According to G0W0 with spin-orbit coupling, N32Si21Sr7 in No. 6 has a computed VBM–CBM gap of 3.82 eV.
At the r2SCAN+rVV10 level, BaGa4Se7 in No. 31 shows a V/N of 25.9 Å3/atom. When BaGa4Se7 (Pc) is measured, the volume is 26.01 Å³/atom (93 K, diffraction).
According to r2SCAN+U, Ni13MnO14 in P-1 has a magnetic moment of 0.11 μB/atom.
According to DFT-r2SCAN, GeHf2SiZn2 in No. 107 has a V/N of 16.5 Å3/atom.